## Nb11Os [Immm, no. 71], under 3 GPa pressure
HISS results
cell volume per atom: 17 Å3/atom

## Ti2NiAl9 [P-1, no. 2]
HSE06 results
cell volume per atom: 15 Å3/atom

## NbWAl [I4mm, no. 107]
PBEsol results
cell volume per atom: 16 Å3/atom

## AgCu2PS4 [Pmn21, no. 31]
BEEF-vdW results
cell volume per atom: 19 Å3/atom

## PbZn4SSe4 [I-4m2]
r2SCAN+rVV10 results
cell volume per atom: 24 Å3/atom

## CaAgPtGe2 [I-4m2, no. 119]
optB86b-vdW results
cell volume per atom: 20 Å3/atom

## ZnHgSeTe [P3m1, no. 156], ε_biax = -1.5% in the (001) plane
rev-vdW-DF2 results
cell volume per atom: 29 Å3/atom

## In2AsSb [Pmn21]
r²SCAN results
cell volume per atom: 32 Å3/atom

## Sr2Mg2PdPtSi4 [C222, no. 21]
r²SCAN results
cell volume per atom: 20 Å3/atom

## Na2Te5 [C2/m]
PET-OMAD-S (machine-learned potential) results
remark: doubtful: it relaxed to a cell whose proportions differ from the given one's by over 8%
cell volume per atom: 32 Å3/atom

## Ti2SiSn [I-4m2]
PET-OMat-S (machine-learned potential) results
cell volume per atom: 17 Å3/atom

## 18R-ZnS [R3m]
SevenNet-l3i5+D3(BJ) (machine-learned potential) results
cell volume per atom: 20 Å3/atom
experimental value: ZnS (P63mc): volume 19.81 Å³/atom (diffraction)

## wolframite-type MgWO4
PET-OMat-S+D3(BJ) (machine-learned potential) results
cell volume per atom: 11 Å3/atom
experimental value: volume 10.98 Å³/atom (diffraction)

## Si4CGe3 [Amm2, no. 38], under 6 GPa pressure
SevenNet-0 (machine-learned potential) results
remark: doubtful: it relaxed to a cell whose proportions differ from the given one's by over 8%
cell volume per atom: 17 Å3/atom

## ScPt2Ga [P63/mmc]
PBEsol results
cell volume per atom: 17 Å3/atom

## AlGa2PO7 [Cm, no. 8]
r2SCAN+D4 results
cell volume per atom: 11 Å3/atom

## SnGe4O9 [C2]
MACE-MPA-0 (machine-learned potential) results
cell volume per atom: 13 Å3/atom

## MoPt2Au2 [P-3m1, no. 164]
HSE06 results
cell volume per atom: 16 Å3/atom

## ordered AlP0.25As0.75 [R3m, no. 160], ε_biax = +2% in the (0001) plane
r²SCAN results
cell volume per atom: 23 Å3/atom

## ordered Ge0.25Si0.75 [P3m1, no. 156]
PET-OMAD-S (machine-learned potential) results
cell volume per atom: 21 Å3/atom

## NaBiTe2 [R3m, no. 160]
PBEsol results
cell volume per atom: 33 Å3/atom

## Cd6SeS3Te2 [C2, no. 5]
SevenNet-l3i5+D3(BJ) (machine-learned potential) results
cell volume per atom: 29 Å3/atom

## Be3CdS2Se2 [R3m, no. 160]
r²SCAN results
cell volume per atom: 18 Å3/atom

## TaNb3C2Sb2 [P3m1, no. 156]
HSE06 results
cell volume per atom: 16 Å3/atom

## Cd2HgZnS4 [P3m1, no. 156]
rMS-RPBEl results
cell volume per atom: 25 Å3/atom

## Mg2ScWS6 [R3]
HISS results
cell volume per atom: 20 Å3/atom

## Sc4Au3In [R-3m], at 3 GPa
r2SCAN+D3(BJ)-ATM results
cell volume per atom: 19 Å3/atom

## cubic Ca2Sn [Fm-3m, no. 225], uniaxially strained by +1% along [001]
r²SCAN results
cell volume per atom: 36 Å3/atom

## SrMoO4 [C2/c]
r2SCAN+D3(BJ)-ATM results
cell volume per atom: 14 Å3/atom
experimental value: SrMoO4 (I41/a): volume 14.64 Å³/atom (298 K, diffraction)

## CdLa2SiO6 [R-3, no. 148]
MACE-MPA-0 (machine-learned potential) results
cell volume per atom: 13 Å3/atom

## 2H-BaNiO3
MACE-MPA-0 (machine-learned potential) results
cell volume per atom: 14 Å3/atom
experimental value: volume 13.20 Å³/atom (diffraction)

## rutile GeO2 [P42/mnm, no. 136]
PBEsol+D3(BJ) results
cell volume per atom: 9 Å3/atom
experimental value: volume 9.23 Å³/atom (diffraction)